First-principles data

Calculations on LaCoGe3 (space group I4mm) with revTPSS yield a local spin moment on Co of 0.00 μ_B.
With optB88-vdW, we obtain for spinel cobalt chromite a local spin moment on Co of 2.23 μ_B and a local spin moment on Cr of 2.32 μ_B.
Calculations on CoSb2O6 (space group P42/mnm) with DFT-PBE yield a local spin moment on Co of 2.49 μ_B. In experiments on it, the ordered moment is 3.3 μB (for Co, give or take 0.2, extrapolated to 0 K, by neutron diffraction).
Calculations on Heusler Co2MnSi (space group Fm-3m) with AM05 yield a local spin moment on Co of 1.07 μ_B and a local spin moment on Mn of 2.83 μ_B. Experimentally, Co2MnSi (Fm-3m) has an ordered moment of 0.75 μB (Heusler, for Co) and an ordered moment of 3.6 μB (L21, for Mn).